[LDA] rhombohedral Cd2BiSbO6 (R-3): lowest ω_opt(Γ) (< 0 if imaginary) = 70.90 cm-1
[SevenNet-l3i5 (machine-learned potential)] rhombohedral Y2InN (R-3m): lowest ω_opt(Γ) (< 0 if imaginary) = 78.42 cm-1
[r²SCAN] rhombohedral Bi2AsS (R-3m): lowest ω_opt(Γ) (< 0 if imaginary) = -36.80 cm-1
[r²SCAN] wurtzite CdSe, ε_biax = +0.8% in the (11-20) plane: lowest ω_opt(Γ) (< 0 if imaginary) = 34.58 cm-1, lattice thermal conductivity at 300 K, averaged over x, y and z = 8.455 W/m-K, κL perpendicular to c at 300 K = 8.253 W/m-K, c-axis κ_lat at 300 K = 8.859 W/m-K, isotopically pure lattice thermal conductivity κ_pure at 300 K, averaged over x, y and z = 8.680 W/m-K [measured: unstrained CdSe (P63mc): thermal conductivity = 4.53 W/(m K) (295 K); unstrained CdSe (hexagonal, point group 6mm, P63mc): thermal conductivity = 6.2 W/(m K) (single crystal, in the basal plane, 293 K), thermal conductivity = 6.9 W/(m K) (single crystal, along c, 293 K)]
[PBEsol] orthorhombic Sn3HfO8 (Immm): lowest ω_opt(Γ) (< 0 if imaginary) = 63.58 cm-1, lattice thermal conductivity at 300 K, averaged over x, y and z = 22.84 W/m-K, isotopically pure lattice thermal conductivity κ_pure at 300 K, averaged over x, y and z = 23.45 W/m-K
[r²SCAN] monoclinic ordered Ca2Se0.5S2.5 (Cm): lowest ω_opt(Γ) (< 0 if imaginary) = 63.70 cm-1, ⟨ε∞⟩ = 6.613, long-wavelength refractive index n∞ averaged over polarisation directions = 2.572
[rVV10] trigonal Zr3SeTe5 (P3m1), +1.6% biaxial strain in (0001), no Poisson relaxation: lowest ω_opt(Γ) (< 0 if imaginary) = 19.03 cm-1
[PBEsol] rhombohedral CsClF6 (R-3m), +1% [11-20] uniaxial strain: lowest ω_opt(Γ) (< 0 if imaginary) = 32.80 cm-1, ⟨ε∞⟩ = 2.322, long-wavelength refractive index n∞ averaged over polarisation directions = 1.524
[PET-OMat-S (machine-learned potential)] trigonal W2MoGeC4 (P3m1), ε_biax = -0.5% in the (11-20) plane: lowest ω_opt(Γ) (< 0 if imaginary) = 40.46 cm-1
[HISS] monoclinic Pd2InF8 (C2/m): lowest ω_opt(Γ) (< 0 if imaginary) = 70.08 cm-1
[HSE03+SOC] rhombohedral NaBiTi2O6 (R3): lowest ω_opt(Γ) (< 0 if imaginary) = 68.96 cm-1
[HISS] tetragonal Mg4IrCu (I422), under an applied pressure of 5 GPa: lowest ω_opt(Γ) (< 0 if imaginary) = 117.2 cm-1
[r²SCAN] hexagonal YAlCO (P6_3mc): lowest ω_opt(Γ) (< 0 if imaginary) = 105.7 cm-1, lattice thermal conductivity at 300 K, averaged over x, y and z = 20.95 W/m-K, κL perpendicular to c at 300 K = 20.96 W/m-K, isotopically pure lattice thermal conductivity κ_pure at 300 K, averaged over x, y and z = 20.96 W/m-K
[optB88-vdW] trigonal HfTe2 (P-3m1), under an applied pressure of 1 GPa: lowest ω_opt(Γ) (< 0 if imaginary) = 89.66 cm-1
[HSE06] NbPd5Zn (P4/mmm): lowest ω_opt(Γ) (< 0 if imaginary) = 106.5 cm-1
[r²SCAN] tetragonal Rh2PtGa (P4/mmm): lowest ω_opt(Γ) (< 0 if imaginary) = 109.3 cm-1